Calculated properties

Task: estimate the HSE06 hybrid DFT result for RhK₂F₆ (P3̄m1, #164).
Answer: max. atomic spin moment ms 0.631 μ_B

Task: estimate the SevenNet-l3i5 (machine-learned potential) result for Pd₁₂Co₂NiMn (I4/mmm, #139).
Answer: Hill shear modulus 60.37 GPa, E_Hill 160.6 GPa, highest Γ-point phonon frequency of the simulation cell 234.7 cm⁻¹, mixing energy relative to MnCoPd₆ and NiCoPd₆ in the P4/mmm structure 4.422 meV/atom, VRH Poisson's ratio 0.330 and longitudinal acoustic velocity (polycrystalline average) 4.734 km/s

Task: estimate the r2SCAN meta-GGA result for the (010) surface plane of Pb₄SSeTe₂ (C2/m, #12) (slab thickness = 8.8 Å).
Answer: electron affinity 3.62 eV

Measurements on bulk SrSiN2 (P21/c) find a band gap of 4.2 eV (powder, diffuse reflectance).
Q: What does DFT (PBEsol) give for the (010) surface plane of SrSiN₂ (P2₁/c, #14) (slab thickness = 10.9 Å)?
A: The computed band gap is 2.09 eV.

Task: estimate the DFT (PBE) result for In₃AlBP₅ (Cm, #8).
Answer: V/N 21.7 A^3/atom

Task: estimate the PET-OMat-S (machine-learned potential) result for the (010) surface plane of TiHf₂CN₂ (Imm2, #44) (slab thickness = 6.8 Å).
Answer: surface energy γ 1.27 J m-2

As measured, bulk Sb2Se3 (orthorhombic, Pnma) has a band gap of 1.2 eV (0 K, approximate).
Task: estimate the PBE0@PBE result for a free-standing 2D crystal of orthorhombic Sb₂Se₃ (2 layers thick).
Answer: computed band gap 1.84 eV

Experiment gives H2NiO2 (P-3m1) a = 3.12 Å (beta, layered brucite type) and a density of 3.94 g/cm³ (X-ray).
Q: What does r2SCAN+rVV10 give for brucite-type H₂NiO₂?
A: The a-axis lattice constant is 3.113 Å, the c lattice constant is 4.429 Å, the ρ_calc is 4.140 g/cm3, the ⟨dNN⟩ is 1.187 Å and the mean interlayer distance is 4.429 Å.